Calculated properties

Within HSE06 hybrid DFT, rhombohedral AsBrZn$_{2}$ in #160 is found to have a calculated E$_{g}$ of 0.3 eV. rhombohedral GeMgO$_{3}$ in #155 (at 8 GPa) was studied in SCAN, where its calculated E$_{g}$ equals 3.7 eV. Experimentally, GeMgO3 (Pbca) at ambient pressure has an optical gap of 5.68 eV (polycrystal, 295 K, diffuse reflectance). Within GGA-PBEsol, trigonal copper iron selenide (CuFeSe$_{2}$) in #156 ((0001) in-plane biaxial strain of +1.5%, no out-of-plane cell relaxation) is found to have a calculated E$_{g}$ of 0.0 eV. Within GGA-PBE, rhombohedral scandium bismuth gallium oxide (ScBi$_{2}$GaO$_{6}$) in #146 (-1% uniaxial deformation along [0001]) is found to have a calculated E$_{g}$ of 2.9 eV. monoclinic ordered Sn$_{0.5}$Si$_{0.5}$O$_{2}$ in #14 (at 8 GPa) was studied in HSE06@PBE, where its calculated E$_{g}$ equals 4.3 eV. Within revPBE, rhombohedral ordered In$_{0.5}$Ga$_{0.5}$ in #166 is found to have a calculated E$_{g}$ of 0.0 eV. trigonal ordered In$_{0.5}$Al$_{0.5}$N in #156 was studied in WC, where its calculated E$_{g}$ equals 0.9 eV. Experiment gives In0.5Al0.5N (alloy, wurtzite, P63mc) an optical gap of 2.56 eV (film, sputtered on sapphire, degenerate n-type 10^20-10^21 cm-3, Burstein-Moss shifted). Within HSEsol, rhombohedral bismuth sulfide (Bi$_{2}$S$_{3}$) in #166 is found to have a calculated E$_{g}$ of 1.0 eV. Experimentally, Bi2S3 (Pnma) has a band gap of 1.3 eV (direct). Within HSE06+D3(BJ), rocksalt InP in #225 is found to have a calculated E$_{g}$ of 0.0 eV. Measurements on InP (sphalerite, F-43m) find a band gap of 1.3 eV. cubic barium strontium titanium oxide (BaSrTi$_{2}$O$_{6}$) in #225 (+3% uniaxial deformation along [111]) was studied in HSE06 hybrid DFT, where its calculated E$_{g}$ equals 3.2 eV. When BaSrTi2O6 (alloy, Pm-3m) is measured, the band gap is 3.46 eV (film, optical absorption edge). Within HSE06@PBE, trigonal ordered Ga$_{0.75}$Al$_{0.25}$N in #156 is found to have a calculated E$_{g}$ of 3.6 eV. Experimentally, Ga0.75Al0.25N (alloy) has an optical gap of 4.2 eV (film, nanostructure, 10 K, approximate absorption edge, waveguide layer in GaN quantum dot heterostructure, photoluminescence excitation). wurtzite Si$_{0.5}$Ge$_{0.5}$ in #186 was studied in GW (G0W0 from PBE), where its calculated E$_{g}$ equals 0.8 eV. In experiments on Si0.5Ge0.5 (alloy, amorphous), the optical gap is 1.43 eV (film, hydrogenated a-Si,Ge:H, about 50 at.% Ge, magnetron sputtered, Tauc plot). Cr2OSI2 in Pmm2 was studied in rev-vdW-DF2 (remark: doubtful: the gap is so narrow that the bands may be crossed or inverted), where its calculated E$_{g}$ equals 0.1 eV. hexagonal GePt$_{6}$Si$_{2}$ in #174 (-2% uniaxial deformation along [0001]) was studied in SCAN, where its calculated E$_{g}$ equals 0.0 eV. trigonal Al$_{3}$As$_{2}$P in #156 (at 2 GPa) was studied in PBE0, where its calculated E$_{g}$ equals 2.7 eV. hexagonal MoSeTe in #187 (biaxial ε$_{∥}$ = +1%, (0001) plane) was studied in GW (G0W0 from PBE) (remark: doubtful), where its calculated E$_{g}$ equals 0.6 eV. monoclinic ordered Mg$_{0.75}$Zn$_{0.25}$S in #8 was studied in HSE06@PBE, where its calculated E$_{g}$ equals 3.9 eV. rhombohedral lithium tantalum niobium oxide (Li$_{2}$TaNbO$_{6}$) in #146 was studied in HSE06@PBE, where its calculated E$_{g}$ equals 5.5 eV. Within r2SCAN+D3(BJ), monoclinic AsIn$_{5}$P$_{2}$Sb$_{2}$ in #8 (remark: doubtful: the gap is so narrow that the bands may be crossed or inverted) is found to have a calculated E$_{g}$ of 0.1 eV. Within GW (G0W0 from PBEsol), Na3As-type Na$_{3}$Sb is found to have a calculated E$_{g}$ of 1.0 eV. Experiment gives it a band gap of 1.1 eV (α). Within HSE06 hybrid DFT, 15R-SZn (at 6 GPa) is found to have a calculated E$_{g}$ of 3.8 eV. Experiment gives SZn (phase not stated) at ambient pressure a band gap of 3.67 eV. monoclinic hafnium titanium nitride (Hf$_{4}$Ti$_{3}$N$_{7}$) in #12 (-2% uniaxial deformation along [010]) was studied in DFT-LDA, where its calculated E$_{g}$ equals 0.0 eV. orthorhombic niobium ruthenium oxide (NbRuO$_{4}$) in #65 (biaxial ε$_{∥}$ = +1%, (010) plane) was studied in r2SCAN meta-GGA, where its calculated E$_{g}$ equals 0.0 eV. PtRhAl4 in P4/mmm (+3% uniaxial strain along [100]) was studied in RPBE, where its calculated E$_{g}$ equals 0.0 eV.